Calculated properties

Calculations on stannite Cu2ZnGeSe4 (-1% biaxial strain parallel to (100)) with r2SCAN yield a V/N of 21.6 Å3/atom. As measured, unstrained Cu2ZnGeSe4 (I-42m) has a volume of 21.73 Å³/atom (diffraction). With PET-OMat-S (machine-learned potential), we obtain for rhombohedral TaV2MoO6 (space group R3) (+1.6% biaxial strain parallel to (0001)) (remark: doubtful: it relaxed to a cell whose proportions differ from the given one's by over 8%) a V/N of 12.2 Å3/atom. Calculations on cubic Ba2BiTaO6 (space group Fm-3m) with PBEsol yield a V/N of 15.8 Å3/atom. With PBEsol, we obtain for orthorhombic ZrO2 (space group Pca2_1) a V/N of 11.2 Å3/atom. In the lab, it shows a volume of 11.28 Å³/atom (diffraction). Calculations on Nb3Co2NiSi3 (space group P3m1) (+1% uniaxial strain along [0001]) with r2SCAN yield a V/N of 15.1 Å3/atom. Calculations on orthorhombic Hg3BeS4 (space group Amm2) with PET-OMAD-S (machine-learned potential) yield a V/N of 22.1 Å3/atom. With SevenNet-l3i5 (machine-learned potential), we obtain for orthorhombic Nb3VO8 (space group Pmmm) a V/N of 12.0 Å3/atom. Calculations on monoclinic ordered Cs0.5K0.5ZnSb0.75P0.25 (space group Cm) (under uniaxial strain of +0.8% in the [001] direction) with HSE06 yield a V/N of 32.7 Å3/atom. Calculations on AgZn5 (space group Cmmm) (-2.4% biaxial strain in the (001) plane) with r2SCAN yield a V/N of 14.4 Å3/atom. Calculations on hexagonal LaAgO2 (space group P6_3/mmc) with SevenNet-l3i5+D3(BJ) (machine-learned potential) yield a V/N of 19.4 Å3/atom. Calculations on trigonal SnGeO3 (space group P-31m) with r²SCAN+rVV10 yield a V/N of 13.0 Å3/atom. Calculations on rhombohedral CdS (space group R3m) (under uniaxial strain of -1.5% in the [1-100] direction) with r2SCAN yield a V/N of 25.4 Å3/atom. Experiment gives unstrained CdS (F-43m) a volume of 24.81 Å³/atom (diffraction). With HSE06, we obtain for monoclinic Ba2Sr4N3H3 (space group C2/m) (+0.5% biaxial strain parallel to (010)) a V/N of 20.9 Å3/atom. Calculations on orthorhombic PbH3Br (space group Cmc2_1) (pressurized to 2.5 GPa) with rVV10 yield a V/N of 16.8 Å3/atom. With PET-OMat-S (machine-learned potential), we obtain for tetragonal PdCu2Ag (space group P4/mmm) a V/N of 14.2 Å3/atom. Calculations on fcc Co with MEAM (force field) yield a V/N of 11.1 Å3/atom. When it is measured, the volume is 11.13 Å³/atom (diffraction). With MACE-MPA-0 (machine-learned potential), we obtain for Pt6Mn5Fe (space group C2/m) (remark: not the ground state) a V/N of 14.9 Å3/atom. With SevenNet-l3i5 (machine-learned potential), we obtain for orthorhombic MnCoNi6 (space group Pmm2) a V/N of 11.0 Å3/atom. With MS2, we obtain for tetragonal Na2TlPTe4 (space group I-42m) a V/N of 33.9 Å3/atom. With optB88-vdW, we obtain for Zn3Al4Ga (space group R-3m) (remark: doubtful: it relaxed to a cell whose proportions differ from the given one's by over 8%) a V/N of 16.6 Å3/atom. Calculations on hexagonal Cr2MoVN4 (space group P-6m2) with PBEsol yield a V/N of 8.5 Å3/atom. With r2SCAN, we obtain for monoclinic Ca3RhCu (space group P2_1/m) a V/N of 24.7 Å3/atom. With PBEsol, we obtain for trigonal Ir3Si2 (space group P-3m1) (-2% biaxial strain parallel to (0001)) a V/N of 13.9 Å3/atom. With r2SCAN, we obtain for orthorhombic PbHg2SnS4 (space group Pmmm) a V/N of 23.1 Å3/atom.